compound, space group, system, expt., theory, volume [Å^3/atom]
hexagonal ZnCdGe, "P-6m2, no. 187", under 8 GPa, -, PET-OMat-S (machine-learned potential), 17.8
zinc-blende BP, "F-43m, no. 216", under biaxial strain of +0.8% in the (001) plane, unstrained BP (F-43m): volume = 11.68 Å³/atom (diffraction), PBE, 11.9
monoclinic Pb2Mn3V3, "Pm, no. 6", -, -, PBEsol, 14.9
Ge4Te3Se, Pm-3m, -, -, SevenNet-0 (machine-learned potential), 26.2